Within DFT-HSE06, hexagonal perovskite Ba5Ta4O15 (biaxial ε∥ = +3%, (0001) plane) is found to have a theoretical band gap of 4.33 eV. Experiment gives unstrained Ba5Ta4O15 (P-3m1) a band gap of 3.98 eV (powder, UV-vis diffuse reflectance).
ZrLiSi (P-6m2) was studied in HISS, where its theoretical band gap equals 0.00 eV.
Within DFT-HSE06, triclinic zinc metatitanate (P-1) (biaxial ε∥ = +1%, (001) plane) is found to have a theoretical band gap of 4.97 eV. Measurements on unstrained ZnTiO3 (R-3) find a band gap of 3.06 eV.
Within DFT-r2SCAN, tetragonal Sc2GaAlN4 (P4mm) is found to have a theoretical band gap of 0.72 eV.
monoclinic Si3GeO8 (C2) was studied in DFT-r2SCAN, where its theoretical band gap equals 5.55 eV.
delta-GaSe (P63mc) (-1% uniaxial strain along [11-20]) was studied in RS-DDH, where its theoretical band gap equals 2.00 eV. Measurements on GaSe (P63mc) find a band gap of 3.0 eV (film, 2 layers, 77 K, scanning tunnelling spectroscopy).
BSb (P42/mnm) was studied in evGW0@r2SCAN, where its theoretical band gap equals 1.00 eV.
Within DFT-r2SCAN, tetragonal Ba3Ga2O6 (I4/mmm) is found to have a theoretical band gap of 1.38 eV.
Sc2NiAg (Fm-3m) was studied in DFT-PBEsol, where its theoretical band gap equals 0.00 eV.
CsCl2 (I4/mmm) (-0.5% uniaxial strain along [100]) was studied in r2SCANh, where its theoretical band gap equals 3.29 eV.
Within HISS, BiBr3 (C2/m) (+1% biaxial strain in the (001) plane) is found to have a theoretical band gap of 3.73 eV.
rhombohedral Ta3C2 (R-3c) was studied in DFT-r2SCAN, where its theoretical band gap equals 0.00 eV.